First-principles data

With Boltzmann equation in r2SCAN+rVV10, we obtain for Ga2Te2Se (Cc) a wave-like tunneling fraction of the lattice thermal conductivity at 300 K from the Boltzmann transport equation with r2SCAN of 1.86 %, a ratio of largest to smallest principal lattice thermal conductivity at 300 K from the phonon Boltzmann equation at the r²SCAN level of 1.59, a lowest principal lattice thermal conductivity at 300 K from the phonon Boltzmann equation with r2SCAN force constants of 3.05 W/m-K, a mean phonon Γ/ω at 300 K (r2SCAN BTE) of 1.26 % and a r2SCAN BTE lattice thermal conductivity at 300 K, averaged over x, y and z of 3.85 W/m-K.

Calculations on Bi2 O1 Se2 (P4/nmm) with Boltzmann equation in r2SCAN+rVV10 yield a wave-like tunneling fraction of the lattice thermal conductivity at 300 K from the Boltzmann transport equation with r2SCAN of 10.44 %, an average frequency-normalised phonon broadening at 300 K from r2SCAN including dispersion interactions of 5.7 % and a r2SCAN BTE lattice thermal conductivity at 300 K, averaged over x, y and z of 1.84 W/m-K.

With Boltzmann equation in r2SCAN, we obtain for O5 Si2 Sr1 (Cmce) a wave-like tunneling fraction of the lattice thermal conductivity at 300 K from the Boltzmann transport equation with r2SCAN of 7.53 %, a mean phonon Γ/ω at 300 K (r2SCAN BTE) of 1.58 % and a r2SCAN BTE lattice thermal conductivity at 300 K, averaged over x, y and z of 6.08 W/m-K.

Calculations on monticellite (CaMgSiO4) (Pnma) with Boltzmann equation in r2SCAN yield a wave-like tunneling fraction of the lattice thermal conductivity at 300 K from the Boltzmann transport equation with r2SCAN of 6.22 %, a ratio of largest to smallest principal lattice thermal conductivity at 300 K from the phonon Boltzmann equation at the r²SCAN level of 1.52, a r2SCAN phonon thermal conductivity κ$_{ph}$ in the direction of poorest heat conduction at 300 K of 5.09 W/m-K, a mean phonon Γ/ω at 300 K (r2SCAN BTE) of 1.55 % and a r2SCAN BTE lattice thermal conductivity at 300 K, averaged over x, y and z of 6.84 W/m-K. Experiment gives it a thermal conductivity of 3.19 W/(m K) (monticellite, 298 K).

With Boltzmann equation in r2SCAN, we obtain for intermetallic YbMg$_{2}$Bi$_{2}$ (P$\bar{3}$m1) a wave-like tunneling fraction of the lattice thermal conductivity at 300 K from the Boltzmann transport equation with r2SCAN of 1.38 % and a mean relative phonon linewidth at 300 K (r2SCAN) of 1.0 %.

With Boltzmann equation in r2SCAN+rVV10, we obtain for Ge1 In1 Te3 (P$\bar{3}$1m) a wave-like tunneling fraction of the lattice thermal conductivity at 300 K from the Boltzmann transport equation with r2SCAN of 5.87 %, a ratio of largest to smallest principal lattice thermal conductivity at 300 K from the phonon Boltzmann equation at the r²SCAN level of 2.95, a minimum over directions of the lattice thermal conductivity (LTC) at 300 K using r²SCAN with a dispersion correction of 0.76 W/m-K, an average frequency-normalised phonon broadening at 300 K from r2SCAN including dispersion interactions of 2.7 % and a r2SCAN BTE lattice thermal conductivity at 300 K, averaged over x, y and z of 1.75 W/m-K. As measured, Ge1 In1 Te3 (R-3) has a thermal conductivity of 1.083 W/(m K) (polycrystal, 300 K, less the electrons' part, total conductivity less the Wiedemann-Franz electronic part).

With Boltzmann equation in r2SCAN, we obtain for the cadmium zinc telluride CdZn$_{4}$Te$_{5}$ (P3m1) a wave-like tunneling fraction of the lattice thermal conductivity at 300 K from the Boltzmann transport equation with r2SCAN of 2.22 %, a ratio of largest to smallest principal lattice thermal conductivity at 300 K from the phonon Boltzmann equation at the r²SCAN level of 1.62, a lowest principal lattice thermal conductivity at 300 K from the phonon Boltzmann equation with r2SCAN force constants of 4.50 W/m-K, a mean phonon Γ/ω at 300 K (r2SCAN BTE) of 1.29 % and an average κ$_{L}$ (r2SCAN, 300 K) of 6.4 W/m-K.

Calculations on KVO2(SeO4)·H2O (P21/c) with Boltzmann equation in r2SCAN yield a wave-like tunneling fraction of the lattice thermal conductivity at 300 K from the Boltzmann transport equation with r2SCAN of 34.00 %, a lattice thermal conductivity anisotropy κ$_{max}$/κ$_{min}$ at 300 K (r2SCAN) of 1.46, a r2SCAN phonon thermal conductivity κ$_{ph}$ in the direction of poorest heat conduction at 300 K of 1.21 W/m-K, a mean relative phonon linewidth at 300 K (r2SCAN) of 6.4 % and a r2SCAN BTE lattice thermal conductivity at 300 K, averaged over x, y and z of 1.49 W/m-K.